{"formula": "tetragonal AlSc4Mg3", "sg": "P4/mmm, #123", "case": "neutral scandium on the aluminum site (ScAl), 32-atom supercell, elemental reference states", "xc": "PET-OMat-S (machine-learned potential)", "defect formation enthalpy ΔH_f [eV]": 1.33}
{"formula": "rhombohedral CrMo2VO6", "sg": "R3, #146", "case": "substitutional niobium impurity at the chromium site (Nb(Cr)), sublattice concentration 1/4", "xc": "hybrid DFT (HSE06)", "remark": "doubtful", "calculated E_gap (HOMO-LUMO) [eV]": 0.000}
{"formula": "trigonal Pt2Nb2S7Br", "sg": "P3m1, #156", "case": "middle dopant pair", "xc": "HSE06+D3(BJ)", "remark": "doubtful: it includes the strain energy of another functional's geometry", "pair interaction energy (negative = attractive) [eV]": 1.105}
{"formula": "(100)-oriented tetragonal Al3Sc5 surface", "sg": "I4/mmm, #139", "case": "10.9-Å-thick slab", "xc": "DFT (r2SCAN)", "work function [eV]": 3.48}
{"formula": "rhombohedral CrIn2ScO6", "sg": "R3, #146", "xc": "DFT (PBEsol)", "ΔE_f [eV per atom]": -2.17}
{"formula": "tetragonal InIr4La2As3", "sg": "P-4m2, #115", "case": "substitutional germanium impurity at the arsenic site (GeAs) (8-fold site), sublattice concentration 1/12", "xc": "DFT (PBEsol)", "N(E) within ~0.4 eV of E_F [states/eV per atom]": 0.509}
{"formula": "tetragonal Zr2HfC3", "sg": "I4/mmm, #139", "xc": "DFT (r2SCAN)", "unit-cell edge length a [angstrom]": 3.315, "length of lattice vector c [angstrom]": 14.06, "crystallographic density D_x [g cm⁻³]": 8.530, "mean NN distance [angstrom]": 2.332, "shortest interatomic distance d_min [angstrom]": 2.327}
{"formula": "(11-20)-oriented rhombohedral CdK2Cs2P2 surface", "sg": "R-3m, #166", "case": "8.6-Å-thick slab", "xc": "hybrid DFT (HSE06)", "electron affinity (EA) [eV]": 2.02}
{"formula": "monoclinic Pt2SSe2Te", "sg": "Pm, #6", "case": "neutral native selenium interstitial (Se(i)), 24 atoms per supercell", "xc": "BEEF-vdW", "N(E) within ~0.4 eV of E_F [states/eV per atom]": 0.282}
{"formula": "orthorhombic LiRb2AsO4", "sg": "Cmc2_1, #36", "case": "substitutional fluorine impurity at the oxygen site (FO) (site 3 of 3), sublattice concentration 1/24", "xc": "DFT (PBEsol)", "remark": "doubtful: the cell isn't fully relaxed", "substitution energy [eV]": 0.16}
{"formula": "tetragonal PdTa", "sg": "P4/mmm, #123", "xc": "DFT (PBEsol)", "N(E) within ~0.2 eV of E_F [states/eV per atom]": 0.745, "average v_F [10⁵ m/s]": 5.417, "VRH shear modulus G [GPa]": 86.86, "Hill-averaged Young's modulus [GPa]": 231.4, "second-order elastic constant C11 [GPa]": 413.6, "second-order elastic constant C12 [GPa]": 108.8}
{"formula": "rhombohedral NbZr3HfN5", "sg": "R3m, #160", "xc": "PBEsol+DMFT", "largest persistent d-electron local moment in the paramagnet [μ_B]": 0.088, "highest instantaneous on-site magnetic moment of the d electrons [μ_B]": 1.606}
{"formula": "Bi5SbS3Te6", "case": "neutral bismuth on the sulfur site (BiS) (site 2 of 3) in a sheet, 30 atoms per supercell", "xc": "r²SCAN+D3(BJ)-ATM", "remark": "doubtful: the moment doesn't fit the electron count, so bands are partly filled on this k-mesh", "total magnetic moment per cell [μ_B]": 0.611, "largest atomic spin magnetic moment [μ_B]": 0.105}
{"formula": "rhombohedral Al6Pt2W3Nb", "sg": "R3m, #160", "xc": "DFT (r2SCAN)", "ΔE_f [eV per atom]": -0.46}
{"formula": "monoclinic TiZr2HfTe8", "sg": "P2/m, #10", "case": "2D sheet, 2-layer stack", "xc": "r²SCAN+D3(BJ)", "remark": "doubtful", "N(E) within ~0.2 eV of E_F [states/eV per atom]": 0.217}
{"formula": "(100)-oriented monoclinic InCaO2Cl surface", "sg": "C2/m, #12", "case": "21.6-Å-thick slab", "xc": "DFT-LDA", "calculated electronic band gap [eV]": 1.69}
{"formula": "orthorhombic LaBaSi2", "sg": "Cmcm, #63", "xc": "DFT (r2SCAN)", "N(E) within ~0.2 eV of E_F [states/eV per atom]": 0.666}
{"formula": "hexagonal Cu6Y2Ca", "sg": "P6/mmm, #191", "xc": "DFT (r2SCAN)", "N(E) within ~0.4 eV of E_F [states/eV per atom]": 0.554}
{"formula": "In2Te5(II)", "sg": "C2/c, #15", "case": "2D sheet, 3-layer stack", "xc": "HSE06+D3(BJ)", "ionization potential [eV]": 5.40}
{"formula": "trigonal Zr5Si3", "sg": "P-31m, #162", "case": "substitutional germanium impurity at the silicon site (GeSi), sublattice concentration 1/18", "xc": "MS-B86bl", "remark": "doubtful: it includes the strain energy of another functional's geometry", "substitution energy [eV]": -0.12}
{"formula": "(001)-oriented cubic Al12Cr surface", "sg": "Im-3, #204", "case": "11.2-Å-thick slab", "xc": "rMS-RPBEl", "work function [eV]": 3.93}
{"formula": "(11-20)-oriented rhombohedral CrAuTe2 surface", "sg": "R-3m, #166", "case": "3.9-Å-thick slab", "xc": "PBEsol+SOC", "work function [eV]": 5.08}
{"formula": "orthorhombic Sn2Au2Sb", "sg": "Cmc2_1, #36", "xc": "DFT (PBEsol)", "N(E) within ~0.2 eV of E_F [states/eV per atom]": 0.412, "VRH shear modulus G [GPa]": 11.79, "Hill-averaged Young's modulus [GPa]": 32.90, "Poisson's ratio (Hill)": 0.396, "polycrystalline longitudinal sound velocity [km/s]": 2.679, "isotropic aggregate V_S [km/s]": 1.113}
{"formula": "monoclinic Zn4SeTe3", "sg": "Cm, #8", "xc": "BEEF-vdW", "hole effective mass m_h* harmonically averaged over directions [m₀]": 0.204}
{"formula": "L12 Cu3Pt", "case": "substitutional beryllium impurity at the platinum site (BePt), sublattice concentration 1/8", "xc": "hybrid DFT (HSE06)", "remark": "doubtful: it includes the strain energy of another functional's geometry", "substitution energy [eV]": 0.69}
{"formula": "Nb2Cr3Si", "sg": "P63/mmc", "xc": "hybrid DFT (HSE06)", "K_0 [GPa]": 253}
{"formula": "monoclinic NiC2N2S2", "sg": "C2/m, #12", "case": "substitutional gallium impurity at the nickel site (GaNi), sublattice concentration 1/4", "xc": "hybrid DFT (HSE06)", "calculated largest gap near E_F [eV]": 2.019, "calculated E_gap (HOMO-LUMO) [eV]": 0.000, "total magnetic moment per cell [μ_B]": 5, "largest atomic spin magnetic moment [μ_B]": 1.411, "measured": "undoped NiC2N2S2 (C2/m): band gap = 2.5 eV (powder, diffuse reflectance)"}
{"formula": "(010)-oriented monoclinic ZrY5Sb6 surface", "sg": "C2/m, #12", "case": "6.4-Å-thick slab", "xc": "DFT (PBEsol)", "N(E) within ~0.2 eV of E_F [states/eV per atom]": 0.640}
{"formula": "orthorhombic Ti2I5Br", "sg": "Amm2, #38", "xc": "optB88-vdW", "V/N [A^3/atom]": 34.5}
{"formula": "Ca3ScAu4", "sg": "P4/mmm", "case": "Zn substituting for Au (14-fold site), 1 in 16", "xc": "DFT (r2SCAN)", "mean dopant–neighbour distance over the 14 closest atoms [angstrom]": 3.318, "relative change in mean atomic volume [%]": 0.126}
{"formula": "tetragonal Pd2Mg4Sr", "sg": "P4_2/mnm, #136", "case": "substitutional gold impurity at the palladium site (AuPd), sublattice concentration 1/8", "xc": "MACE-MPA-0 (machine-learned potential)", "substitution energy [eV]": -0.09}
{"formula": "monoclinic In6P3AsSb2", "sg": "Pm, #6", "case": "substitutional selenium impurity at the phosphorus site (SeP) (site 2 of 3), sublattice concentration 1/6", "xc": "hybrid DFT (HSE06)", "remark": "doubtful: it includes the strain energy of another functional's geometry", "substitution energy [eV]": -0.04}